DFT results

crystal  space group  case  lab value  theory  V/N [A^3/atom]
In$_{2}$Si$_{2}$O$_{7}$  No. 12  -  volume = 11.89 Å³/atom (300 K, diffraction)  PET-OMat-S+D3(BJ) (machine-learned potential)  12.2
ordered Zr$_{0.5}$Ti$_{0.5}$Si$_{0.5}$Ge$_{0.5}$  No. 47  -  -  DFT (PBE)  17.3
PbSn$_{4}$S$_{5}$  No. 139  -0.8% biaxial strain parallel to (001)  -  DFT (PBEsol)  23.7
NaCl-type CaSe  -  at p = 0.5 GPa  -  DFT (PBE)  26.2
L12 LaTl3  Pm-3m  -  -  WC  27.5
SrPbNb$_{2}$O$_{6}$  No. 123  -  -  DFT (PBEsol)  13.1
orthorhombic BaSi2  Pnma  -  volume = 29.03 Å³/atom (diffraction)  PET-OMat-S (machine-learned potential)  29.7
TlScS$_{2}$  No. 194  +2% biaxial strain parallel to (0001)  -  PET-OMAD-S (machine-learned potential)  22.7